Compound & Space group & System & Method & Calculated band gap E_g [eV] & experimental value \\
\hline
Au1 La2 Zn1 & P4/mmm & (001) biaxial strain, ε = +0.8% & DFT-PBEsol & 0.00 & - \\
KF & Fm-3m & - & HSE03 & 7.68 & band gap 11.0 eV (rock-salt, approximate) \\
Cu2 O4 Sn1 Zn1 & P4mm & pressure: 6 GPa & rev-vdW-DF2 & 0.00 & - \\
Cs4 F12 Ir1 Pt1 & P-3m1 & - & DFT (r2SCAN) & 0.62 & - \\
N4 Pb1 Si2 & Cc & same cell size and shape as GeSi2N4 & GFN1-xTB (tight binding) & 3.06 & - \\
Ba2ZrTiO6 & P4mm & - & rSCAN & 2.10 & Ba2ZrTiO6 (alloy, Pm-3m): band gap 3.3 eV (diffuse reflectance) \\
Al3 Lu1 O6 & R3 & uniaxial [1-100] strain of +0.8% & HSEsol & 6.55 & - \\
LaYAl2O6 & P4/mmm & at 10 GPa & PBE0@PBE & 5.67 & - \\